Calculated properties

formula  space group  system  theory  computed largest eigenvalue gap in the neighborhood of the Fermi level [eV]  computed HOMO-LUMO gap [eV]  total spin magnetic moment of the cell [μB]  largest local magnetic moment (spin contribution) [μB]  lab value
Bi3SbO7  P-1  Mg substituting for Bi (6-fold site), 1 in 12  HSE06 hybrid DFT  2.584  0.987  1  0.162  undoped Bi3SbO7 (P-1): band gap 2.71 eV (powder, UV-vis diffuse reflectance)